α-bismuth(III) selenide, two-dimensional (2D) nanosheet, 2 layers by r²SCAN → calculated band gap E_g 0.74 eV; vs experiment: Bi2Se3 (tetradymite-type layered, R-3m): optical gap = 0.58 eV (few layers, film, 4 layers, optical absorption)
monoclinic Co-Pt-Cu compound CoPtCu5(010) [Cm], 6.5 Å film by GGA-PBEsol → magnetization M 0.25 Bohr magnetons per atom
HfZrRu2Sb2 [R3m], (11-20) surface, 4.4 Å film by PET-OMAD-S (machine-learned potential) → specific surface energy 1.48 J/m^2
trirutile-type magnesium tantalate(001), 13.8 Å film by PBE0@PBE → E_vac − E_CBM 3.71 eV
MgSiP2 [Pna21], (010) surface, 4.0 Å film by GGA-PBE → ionization energy 5.92 eV
C15 YIr2 by LAK (remark: doubtful: the average over energy may be far from the value at the Fermi level itself, and can even change the other way) → density of states within about 0.4 eV of the Fermi energy 0.679 states/eV per atom
cubic SeS3 [Im-3m] by PET-OMat-S (machine-learned potential) → bulk modulus 76 GPa
tetragonal silver tantalum antimonide (AgTa2Sb3) [P-4m2], neutral Ag monovacancy (V_Ag), 24-atom cell by GGA-PBEsol → avg. 1NN radial relaxation around the defect (+ outward, − inward) -0.067 Å, maximum host-atom displacement Δr_max 0.125 Å